At the evGW0@r2SCAN level, substitutional Cd on the Zn site in CsP3Zn4 [P4/mmm] (1/16 substitution) shows a theoretical maximum gap around the Fermi energy of 0.965 eV and a theoretical occupied-unoccupied gap of 0.965 eV.

According to r2SCAN meta-GGA, a bromine-on-selenium substitution in ordered Mg$_{0.25}$Hg$_{0.75}$Se [No. 215] (1 in every 16 substituted) has a theoretical maximum gap around the Fermi energy of 0.317 eV and a theoretical occupied-unoccupied gap of 0.000 eV.

According to HSE06 hybrid DFT, an iron-on-cobalt substitution (site 2 of 2) in B$_2$Co$_2$O$_5$ [No. 2] (1 in every 8 substituted) has a theoretical maximum gap around the Fermi energy of 3.383 eV, a theoretical occupied-unoccupied gap of 3.383 eV, a net spin magnetic moment per cell of 25 μB and a highest spin moment of any atom of 3.571 μB.

According to HISS, neutral thallium on the cobalt site in thallium cobalt chloride (TlCoCl$_3$) [No. 194] (periodic cell with 30 atoms) (remark: doubtful) has a theoretical maximum gap around the Fermi energy of 3.157 eV.

At the HSE06 hybrid DFT level, Zr substituting for V in tetragonal scheelite BiVO4 [I41/a] (1 in 4) shows a theoretical maximum gap around the Fermi energy of 2.604 eV and a theoretical occupied-unoccupied gap of 0.000 eV.

According to r2SCAN meta-GGA, cesium gallium bromide (CsGaBr$_4$) [No. 62] has a theoretical maximum gap around the Fermi energy of 3.970 eV and a theoretical occupied-unoccupied gap of 3.970 eV.

In experiments on undoped Al2O3 (α (corundum), R-3c), the band gap is 9.0 eV (approximate value). According to r2SCAN meta-GGA, a vanadium-on-aluminum substitution in Rh2O3(II)-type Al$_2$O$_3$ (doped with 12.5% vanadium) (remark: doubtful) has a theoretical maximum gap around the Fermi energy of 2.104 eV.

According to HSE06 hybrid DFT, the neutral chlorine vacancy (site 1 of 3) in potassium manganese chloride (KMnCl$_3$) [No. 2] (periodic cell with 30 atoms) has a theoretical maximum gap around the Fermi energy of 3.019 eV, a theoretical occupied-unoccupied gap of 1.160 eV, a net spin magnetic moment per cell of 1 μB and a highest spin moment of any atom of 4.485 μB.

As measured, GdNbO4 (C2/c) has an optical gap of 4.93 eV (from a fit that allows for excitons, at an unstated temperature, by diffuse reflectance, on a powder). According to DD-r2SCANH, a tin-on-niobium substitution in monoclinic GdNbO$_4$ (1 in every 4 substituted) has a theoretical maximum gap around the Fermi energy of 4.690 eV, a theoretical occupied-unoccupied gap of 0.531 eV, a net spin magnetic moment per cell of 27 μB and a highest spin moment of any atom of 6.954 μB.

When undoped SiO2 (phase not stated) is measured, the band gap is 9.0 eV (300 K). According to DD-RSH-CAM, H substituting for O (site 1 of 3) in moganite (SiO2) [C2/c] (1 in 24) (remark: doubtful) has a theoretical maximum gap around the Fermi energy of 5.342 eV.

At the HSE06 hybrid DFT level, a sulfur-on-chlorine substitution in Ba$_2$ClH$_2$IO$_2$ [No. 156] (1 in every 4 substituted) shows a theoretical maximum gap around the Fermi energy of 4.155 eV, a theoretical occupied-unoccupied gap of 0.324 eV, a net spin magnetic moment per cell of 1 μB and a highest spin moment of any atom of 0.514 μB.

At the DFT-LDA level, cesium potassium mercury arsenide (Cs$_2$K$_2$HgAs$_2$) [No. 166] shows a theoretical maximum gap around the Fermi energy of 0.465 eV and a theoretical occupied-unoccupied gap of 0.465 eV.